PBEsol gives ScGe [Cmcm] (-0.5% biaxial strain in the (100) plane) a mean atomic volume of 18.5 Å³ per atom. PET-OMat-S (machine-learned potential) predicts that NaYZr2O6 [Amm2] (at 6 GPa) has a mean atomic volume of 13.6 Å³ per atom. PET-MAD-S 1.6 (machine-learned potential) gives rhombohedral Ge1 Pb1 Sn2 [#160] a mean atomic volume of 34.0 Å³ per atom. PET-OMat-S (machine-learned potential) predicts that orthorhombic ordered Mg1.5Cd0.5NI [#35] (+0.8% uniaxial strain along [010]) has a mean atomic volume of 23.1 Å³ per atom. LDA predicts that orthorhombic C1 Si1 Ti2 [#59] (at 3 GPa) has a mean atomic volume of 12.4 Å³ per atom. PBE gives tetragonal Bi2O2Se (bismuth oxyselenide) [#139] a mean atomic volume of 19.1 Å³ per atom. Experimentally, Bi2O2Se (I4/mmm) has a volume of 18.49 Å³/atom (diffraction). LAK predicts that Sr2LaNbO6 [P4/mmm] has a mean atomic volume of 16.6 Å³ per atom. MACE-MPA-0 (machine-learned potential) predicts that Cd2As2O7 [Fd-3m] has a mean atomic volume of 11.2 Å³ per atom. Measurements on Cd2As2O7 (C2/m) find a volume of 13.55 Å³/atom (293 K, diffraction). PBE predicts that trigonal ordered Mg0.5Zn0.5Se [#156] has a mean atomic volume of 25.2 Å³ per atom. PBE gives rhombohedral ordered In1.5Ga0.5O3 [#146] a mean atomic volume of 12.3 Å³ per atom. PET-MAD-S 1.6 (machine-learned potential) gives rock-salt VC [Fm-3m] (+1.6% biaxial strain in the (001) plane) a mean atomic volume of 9.1 Å³ per atom. When unstrained VC (Fm-3m) is measured, the volume is 9.14 Å³/atom (diffraction). PW91 gives ScAlO3 [C2/c] a mean atomic volume of 9.7 Å³ per atom. When ScAlO3 (Pnma) is measured, the volume is 9.30 Å³/atom (283 K, diffraction).